DFT results

compound, space group, system, theory, atomic volume [Å3/atom], experiment
Ba3AsBr3, "Pm-3m, cubic", -, DFT (PBEsol), 40, -
antifluorite Mg2Si, -, biaxially strained by +1% in the (110) plane, SevenNet-0+D3(BJ) (machine-learned potential), 21, unstrained Mg2Si (Fm-3m): volume = 21.34 Å³/atom (diffraction)